First-principles data

Compound & Symmetry & System & expt. & Theory & Calculated band gap [eV] \\
\hline
MnP & - & film with its surfaces parallel to the (100) planes, thickness of about 10 Å, with substitution of the outermost P by Te & - & r2SCAN & 0.00 \\
orthorhombic NiGe & Pnma & (100) surface, 13.5 Å film & - & r2SCAN & 0.00 \\
Bi$_{4}$SSe$_{5}$ & C2/m & free-standing 2D crystal, thickness 1 layer & - & HSE06@PBE & 1.41 \\
CdMgSSe & R3m & (11$\bar{2}$0)-oriented surface, slab thickness = 6.3 Å & - & HSE06@PBE & 3.06 \\
Cu$_{2}$CdSn & P$\bar{6}$m2 & (11$\bar{2}$0)-oriented surface, slab thickness = 4.2 Å & - & PBEsol & 0.00 \\
wurtzite AlAs & P6$_{3}$mc & (11$\bar{2}$0)-oriented surface, slab thickness = 6.0 Å & bulk AlAs (F-43m): band gap 2.16 eV (approximate) & HSE06@PBE & 1.63 \\
Ge2SSe & Pmc21 & sheet, 1 layer & bulk Ge2SSe (alloy, Pnma): band gap 1.38 eV (polarised absorption and photoreflectance) & HSE06@PBE & 1.71 \\
WMoGeSi3 & Amm2 & (010) surface, 4.6 Å film & - & r2SCAN+rVV10 & 0.00 \\
KCaCO3F & P-6m2 & (11-20) surface, 12.9 Å film & - & HSE06 & 5.51 \\
beta-Si$_{3}$N$_{4}$ & P6$_{3}$/m & - & Si3N4 (amorphous): band gap 5.0 eV (approximate value) & PBE & 4.31 \\
AlN & - & free-standing 2D crystal & - & HSEsol & 4.04 \\
CoNiCdGe & P4mm & - & - & LDA & 0.00 \\
Pb$_{3}$C$_{2}$Ge & P3m1 & (11$\bar{2}$0)-oriented surface, slab thickness = 3.9 Å & - & r2SCAN & 0.00 \\
Si & C2/m & (110)-oriented surface, H-terminated 10.2 Å slab & bulk Si (diamond cubic, Fd-3m): band gap 1.12 eV (300 K, absorptance spectroscopy with Tauc analysis) & r2SCAN & 1.64 \\
AlBN$_{2}$ & P3m1 & (11$\bar{2}$0)-oriented surface, slab thickness = 7.2 Å & - & PBE0@PBE & 4.37 \\
Pd3PtGeSi3 & Pm & - & - & PBE & 0.00 \\
InAlPAs & P3m1 & (11$\bar{2}$0)-oriented surface, slab thickness = 10.3 Å & - & HSE06@PBE & 1.71 \\
CSiO$_{4}$ & C222$_{1}$ & - & - & HSE06@PBE & 8.40 \\
silver subfluoride (Ag$_{2}$F) & P$\bar{3}$m1 & (10$\bar{1}$0)-oriented surface, slab thickness = 5.1 Å & bulk Ag2F (P-3m1): band gap 0 eV (a metal, no gap) & r2SCAN+D3(BJ) & 0.00 \\
Tl$_{3}$VSe$_{4}$ & I$\bar{4}$3m & - & - & GW (G₀W₀@PBE) & 2.43 \\
Bh CoPt & P$\bar{6}$m2 & (11$\bar{2}$0)-oriented surface, slab thickness = 5.4 Å & bulk CoPt (P4/mmm): band gap 0 eV (metallic, no gap) & PBE & 0.00 \\
CoMoGe2 & P21 & (100) surface, 4.8 Å film & - & PBE & 0.00 \\
TaNb$_{2}$Ru$_{9}$ & P$\bar{3}$m1 & (0001)-oriented surface, slab thickness = 13.3 Å & - & PW91 & 0.00 \\
rock-salt SrS & Fm-3m & - & band gap 4.1 eV (298 K) & PBEsol & 2.28 \\